First-principles data

Formula  Symmetry  Case  Functional  Remark  Result  expt.
MnScKCl₆  #149  -  PBEsol  without LO-TO splitting  highest zone-center phonon 313 cm-1  -
La2AuGe  Amm2  on the lattice of La2RhGe  HSE06  -  computed band gap 0.00 eV  -
B₄N₃P  #8  -  PET-MAD-S 1.6+D3(BJ) (machine-learned potential)  -  volume 7.2 Å³/atom  -
ordered In₀.₁₂₅Ga₀.₈₇₅Se₀.₇₅S₀.₂₅  #156  -  rVV10  -  formation energy -0.58 eV/atom  -
Pb4MgS3Se2  I4mm  on the lattice of Pb4CdS3Se2  r2SCAN  without LO-TO splitting  highest zone-center phonon 286 cm-1  -
In2GaP2As  Cm  -  r2SCAN  -  formation energy -0.40 eV/atom  -
Cd2SbI  I-42d  -  PBEsol  -  electron effective mass 0.07 m_e  -
Mg₃Au₂  #166  -  PBEsol  -  volume 19.4 Å³/atom  -
HfTiZn2  Fm-3m  -  WC  -  lowest optical phonon at the zone centre (negative if imaginary) 171.9 cm⁻¹  -
NiPt  #166  -  r2SCAN  -  density of states within about 0.2 eV of the Fermi level 0.617 states/eV per atom; mean Fermi velocity 5.520 10⁵ m/s; spin polarisation near the Fermi level -41.65 %; largest spin moment on one atom 0.991 μB  Ni0.5Pt0.5 (alloy, Fm-3m): ordered moment = 0.28 μB (for Ni, magnetic diffuse neutron scattering)
GaPtHf  #194  -  r²SCAN+SOC  -  volume 16.8 Å³/atom  -
Ti2Pt2Au2InAl  P-4m2  -  MACE-MPA-0 (machine-learned potential)  -  elastic constant C44 40.19 GPa; Poisson's ratio (Hill average) 0.413; longitudinal speed of sound in a polycrystal 3.564 km/s; transverse speed of sound in a polycrystal 1.370 km/s; elastic Debye temperature 180.5 K  -